{"compound": "Mn₂B₃", "space_group": "#63", "system": "AFM stacking of FM (001) layers", "method": "GGA-PBEsol", "atomic volume [Å3/atom]": 7.6}
{"compound": "InAgTeS", "space_group": "#24", "system": "uniaxial [100] strain of +1%", "method": "GGA-PBEsol", "atomic volume [Å3/atom]": 28.1}
{"compound": "Ti5In2Sn", "space_group": "I4/mmm", "method": "SevenNet-l3i5 (machine-learned potential)", "atomic volume [Å3/atom]": 18.6}
{"compound": "C₄H₄GaI₃N₂", "space_group": "#2", "observed": "volume = 19.56 Å³/atom (123 K, diffraction)", "method": "r2SCAN+D3(BJ)", "atomic volume [Å3/atom]": 19.5}
{"compound": "Ta2MoOs", "space_group": "Fm-3m", "method": "r²SCAN", "atomic volume [Å3/atom]": 16.3}
{"compound": "SbS", "space_group": "#194", "method": "PET-OMat-S (machine-learned potential)", "atomic volume [Å3/atom]": 22.9}
{"compound": "Bi₃AgO₆", "space_group": "#10", "method": "MACE-MPA-0 (machine-learned potential)", "atomic volume [Å3/atom]": 16.0}
{"compound": "CdPd5Zn2", "space_group": "P42/mmc", "method": "r²SCAN", "atomic volume [Å3/atom]": 15.1}
{"compound": "Zn₂Pt₄Sc₃", "space_group": "#12", "method": "PET-OMat-S (machine-learned potential)", "atomic volume [Å3/atom]": 17.3}
{"compound": "C₄Cl₂F₆Te", "space_group": "#15", "method": "r2SCAN+D4", "atomic volume [Å3/atom]": 17.1}
{"compound": "HfZrMo4O16", "space_group": "C2", "method": "r²SCAN", "atomic volume [Å3/atom]": 12.9}
{"compound": "AlB2-type zirconium diboride", "space_group": "#191", "system": "uniaxial [0001] strain of +2%", "observed": "unstrained ZrB2 (P6/mmm): volume = 10.18 Å³/atom (diffraction)", "method": "DFT-LDA", "atomic volume [Å3/atom]": 10.0}
{"compound": "In₃Ni₄", "space_group": "#139", "method": "r²SCAN", "atomic volume [Å3/atom]": 15.2}
{"compound": "Sc5PBi4", "space_group": "Immm", "method": "PET-OMat-S (machine-learned potential)", "atomic volume [Å3/atom]": 25.6}
{"compound": "NiTi₃S₆", "space_group": "#148", "observed": "volume = 16.95 Å³/atom (diffraction)", "method": "GGA-PBEsol", "atomic volume [Å3/atom]": 16.0}
{"compound": "PdLa₄O₇", "space_group": "#12", "system": "uniaxial [001] strain of -1%", "observed": "unstrained PdLa4O7 (C2/m): volume = 15.51 Å³/atom (diffraction)", "method": "GGA-PBEsol", "atomic volume [Å3/atom]": 15.0}
{"compound": "rhodplumsite (Pb₂Rh₃S₂)", "system": "(0001)-plane biaxial strain: +0.8%", "method": "optB88-vdW", "atomic volume [Å3/atom]": 20.1}
{"compound": "Cu₈Au", "space_group": "#139", "method": "r2SCAN+SOC", "atomic volume [Å3/atom]": 12.1}
{"compound": "Mo2TiTe6", "space_group": "C2/m", "method": "rev-vdW-DF2", "atomic volume [Å3/atom]": 26.1}
{"compound": "TiCaN₂", "space_group": "#141", "observed": "TiCaN2 (Pmmn): volume = 13.41 Å³/atom (293 K, diffraction)", "method": "GGA-PBEsol", "atomic volume [Å3/atom]": 11.5}
{"compound": "TlAgNa₂F₆", "space_group": "#146", "system": "pressurized to 5 GPa", "method": "HSE", "atomic volume [Å3/atom]": 13.9}
{"compound": "Pd4Ni4Pt", "space_group": "I4/mmm", "method": "GGA-PBEsol", "atomic volume [Å3/atom]": 12.9}
{"compound": "Ta₇Ge", "space_group": "#200", "method": "MS-PBEl", "atomic volume [Å3/atom]": 17.5}
{"compound": "Zn₃Li₄", "space_group": "#166", "system": "initial structure: R3̄m", "method": "PET-OMAD-S (machine-learned potential)", "atomic volume [Å3/atom]": 14.7}
{"compound": "Ga2SnI6", "space_group": "R3", "method": "rev-vdW-DF2", "atomic volume [Å3/atom]": 40.0}
{"compound": "Ca2Sr2SiGe", "space_group": "P-4m2", "method": "PBEsol+D3", "atomic volume [Å3/atom]": 32.2}
{"compound": "Pd2AgSn", "space_group": "P4/mmm", "method": "GGA-PBEsol", "atomic volume [Å3/atom]": 16.4}
{"compound": "Hf2Sn3S2Se8", "space_group": "P3m1", "method": "r2SCAN+D3(BJ)", "atomic volume [Å3/atom]": 25.2}
{"compound": "Sr2MoAgO6", "space_group": "C2/m", "method": "r²SCAN", "atomic volume [Å3/atom]": 13.5}
{"compound": "RhV", "space_group": "#65", "system": "uniaxial [010] strain of -0.75%", "observed": "unstrained RhV (P4/mmm): volume = 13.58 Å³/atom (diffraction)", "method": "MACE-MPA-0 (machine-learned potential)", "atomic volume [Å3/atom]": 13.6}
{"compound": "Hf₄N₃", "space_group": "#12", "method": "GGA-PBEsol", "atomic volume [Å3/atom]": 13.0}
{"compound": "Zn₂BaCs₂Te₄", "space_group": "#12", "method": "SevenNet-0+D3(BJ) (machine-learned potential)", "atomic volume [Å3/atom]": 37.9}